## InAl4PSb4 in R3m
DFT-r2SCAN results
remark: without LO-TO splitting
highest zone-center phonon: 419 cm-1

## cesium palladium hydride Cs2PdH2 in I4/mmm
DFT-HSE06 results
computed band gap: 1.99 eV

## WC-type ZrSe in P-6m2
PET-OMat-S (machine-learned potential) results
remark: without LO-TO splitting
highest zone-center phonon: 231 cm-1

## titanium aluminum nitride Ti2AlN in C2/m
DFT-r2SCAN results
volume: 13.2 Å³/atom

## K6B2As3P in P1
HISS results
computed band gap: 2.34 eV

## Cd3HgSe2Te2 in P3m1
PET-OMat-S (machine-learned potential) results
shear modulus (Hill average): 13.76 GPa
Young's modulus (Hill average): 36.83 GPa
elastic constant C11: 57.85 GPa
elastic constant C12: 31.40 GPa
elastic constant C13: 24.59 GPa
elastic constant C33: 64.23 GPa

## PbCu2Se2Te in Imm2
DFT-PBEsol results
density of states within about 0.2 eV of the Fermi level: 0.620 states/eV per atom
shear modulus (Hill average): 13.65 GPa
Young's modulus (Hill average): 37.92 GPa
Poisson's ratio (Hill average): 0.389
longitudinal speed of sound in a polycrystal: 3.329 km/s
transverse speed of sound in a polycrystal: 1.417 km/s

## vanadium sulfide VS2 in R-3m, on the lattice of TaS2
rVV10 results
mean distance to the nearest neighbour: 2.414 Å
mean distance from the V site to its 6 nearest neighbours: 2.414 Å

## Ti4AsPS4 in P2/m
rVV10 results
bulk modulus: 54 GPa

## MnAg2SbS4 in I-42m
MACE-MPA-0 (machine-learned potential) results
formation energy: -0.23 eV/atom

## magnesium zinc oxide Mg6ZnO7 in R-3m, at 2 GPa
PET-OMat-S (machine-learned potential) results
mean lattice thermal conductivity at 300 K: 13.02 W/(m K)
lattice thermal conductivity across the c axis at 300 K: 15.30 W/(m K)
lattice thermal conductivity along the c axis at 300 K: 8.448 W/(m K)
mean lattice thermal conductivity at 300 K with a single isotope of each element: 13.70 W/(m K)

## Cd4SSeTe2 in P3m1
Stillinger-Weber (force field) results
bulk modulus: 48 GPa

## InAl2P2Bi in Cm
DFT-HSE06 results
computed band gap: 1.13 eV

## calcium scandium gallium oxide Ca4ScGa5O13 in I-4
DFT-PBEsol results
remark: doubtful: the cells may differ in a second way, such as a distortion that only some of them made, so their differences needn't come from the stated change
bulk modulus: 31 GPa

## diamond (C), -3% biaxial strain in the (110) plane
DFT-r2SCAN results
volume: 5.3 Å³/atom
experiment: unstrained C (Fd-3m): volume 5.67 Å³/atom (diffraction)

## InGaPBi in Cc
DFT-PBEsol results
volume: 27.8 Å³/atom

## barium lead fluoride BaPbF6 in R-3
HLE17 results
electron effective mass: 1.13 m_e

## intermetallic MgZrAuAg in F-43m
DFT-PBEsol results
formation energy: -0.43 eV/atom

## Pb3Zn2S4Te in R3m
PET-MAD-S 1.6 (machine-learned potential) results
formation energy: -0.58 eV/atom

## zirconium vanadium niobium nitride Zr3V2NbN6 in P3m1
MACE-MPA-0 (machine-learned potential) results
formation energy: -1.32 eV/atom

## copper zirconium sulfide Cu4ZrS4 in I-42m
MACE-MPA-0 (machine-learned potential) results
shear modulus (Hill average): 35.66 GPa
Young's modulus (Hill average): 91.27 GPa
elastic constant C11: 119.6 GPa
elastic constant C12: 42.40 GPa
elastic constant C13: 48.27 GPa
elastic constant C33: 104.7 GPa

## intermetallic YScPd2Ga2 in P-3m1
DFT-PBEsol results
computed band gap: 0.00 eV

## vanadium palladium silicide V6PdSi in Pm-3
DFT-PBEsol results
volume: 13.0 Å³/atom

## VZrCN in P4/nmm
DFT-r2SCAN results
density of states within about 0.2 eV of the Fermi level: 0.431 states/eV per atom

## intermetallic Au3AgNi2 in P4/mmm
AM05 results
density of states within about 0.2 eV of the Fermi level: 1.115 states/eV per atom
spin polarisation near the Fermi level: -31.54 %
largest spin moment on one atom: 0.153 μB

## Ta3AgAu2 in C2/m
PET-OMat-S (machine-learned potential) results
formation energy: 0.08 eV/atom

## Li2MgGeS2Se2 in C2
DFT-r2SCAN results
static dielectric constant: 7.0

## SnCdLi2SeSTe2 in Cm
DFT-r2SCAN results
formation energy: -0.81 eV/atom

## NbSi in Pnma
OFR2 results
remark: doubtful: it includes the strain energy of another functional's geometry
energy relative to the Cmcm structure: 16.56 meV/atom

## Zn2Ge2P3Sb in C2, -2.4% uniaxial strain along [010]
DFT-HSE06 results
remark: without LO-TO splitting
highest zone-center phonon: 384 cm-1

## KBrF2 in R-3m
DFT-HSE06 results
volume: 24.6 Å³/atom

## MnBa2TeO6 in Fm-3m, +0.75% biaxial strain in the (001) plane
DFT-PBEsol results
remark: not the ground state
volume: 13.7 Å³/atom
experiment: unstrained MnBa2TeO6 (Fm-3m): volume 13.82 Å³/atom (2 K, diffraction)